Calculated properties

TaNbCo6 [No. 25] by PBEsol+DMFT → computed E_gap 0.00 eV
NaBrF2 [R-3m] by HSE06 → computed E_gap 3.28 eV
ScAgS2O8 [C2/m] by TASK → computed E_gap 3.90 eV
TbTe [Fm-3m], -1% biaxial strain in the (110) plane by HSE06 → computed E_gap 0.00 eV
RbIBr2 [No. 166], uniaxial strain ∥ [0001]: +1.2% by HSE06 → computed E_gap 3.03 eV
Cr3Sn [No. 223], same cell size and shape as Cr3Al by AM05 → computed E_gap 0.00 eV
Na2AgF3 [No. 164] by HSE06 → computed E_gap 3.75 eV
Sn5S2Se2Te [No. 160], +1.6% (10-10) biaxial strain by GW (G₀W₀@r2SCAN) → computed E_gap 0.15 eV
GaSeBr7 [No. 7] by HSE06+D3(BJ) → computed E_gap 3.14 eV
hexagonal close-packed Ru, strained +2.25% in shear between [1-100] and [0001] by PBEsol → computed E_gap 0.00 eV; vs experiment: unstrained Ru (hexagonal, P63/mmc): band gap 0 eV (a metal, no gap)
Co5Ni3Fe2 [No. 38], same cell size and shape as Co5Ni3Pt2 by HSE06 → computed E_gap 0.00 eV
ZrSnS4 [No. 115] by SCAN0 → computed E_gap 2.65 eV
AlB2N3 [No. 176] by GW (G₀W₀@r2SCAN) → computed E_gap 4.53 eV
SrMgYTaO6 [No. 216] by PBEsol → computed E_gap 3.17 eV
ScMnRuGe2 [I-4m2] by PBEsol+DMFT → computed E_gap 0.00 eV
C4H5ClN2O4 [P21/c], at 3 GPa by optB86b-vdW → computed E_gap 3.10 eV
VCo4Ge6 [No. 121] by PBEsol → computed E_gap 0.00 eV
Rh4BiP3S4 [No. 146], P1 chemical order, 50% hetero-pairs by B3PW91 → computed E_gap 2.04 eV
Sc2Co3Sn2 [No. 160] by r2SCAN → computed E_gap 0.00 eV
V2NbGa2 [P4/mbm] by rev-vdW-DF2 → computed E_gap 0.00 eV
CSe2 [Pa-3] by HSE06+D3 → computed E_gap 3.55 eV
Pd2CrTe4 [No. 12], collinear uudd ordering by HSE06 → computed E_gap 0.00 eV
RbUO3Cl [P21/m] by HSE06 → computed E_gap 3.82 eV
MgCu2ZnO4 [Pmm2], Pmm2 order with 100% unlike pairs by r2SCAN → computed E_gap 0.00 eV
Mg3Y4Co2 [No. 10], +1.5% [100] uniaxial strain, lateral dimensions fixed by HSE06 → computed E_gap 0.00 eV
lithium niobate-type ZnGeO3, -0.8% (11-20) biaxial strain by PBEsol → computed E_gap 1.69 eV
Sc2OsPd [P4/mmm] by HSE06 → computed E_gap 0.00 eV
BaCdMnZn2As2O2 [I4mm] by r2SCAN → computed E_gap 0.00 eV
MoAs [Cmcm] by HSE06 → computed E_gap 0.00 eV
Cu3Au-type Ni3In, strained +5.4% in shear between [110] and [001] by HSE06 → computed E_gap 0.00 eV; vs experiment: unstrained Ni3In (P63/mmc): band gap 0 eV (a metal, no gap)
4H-SiC, strained +3% in shear between [1-100] and [11-20] by GFN1-xTB (tight binding) → computed E_gap 2.28 eV; vs experiment: unstrained SiC (4H, P63mc): band gap 3.3 eV (indirect)
NbRuSi [No. 189] by N12-SX → computed E_gap 0.00 eV; vs experiment: NbRuSi (TiFeSi type, oI36, Ima2): band gap 0 eV (a metal, no gap)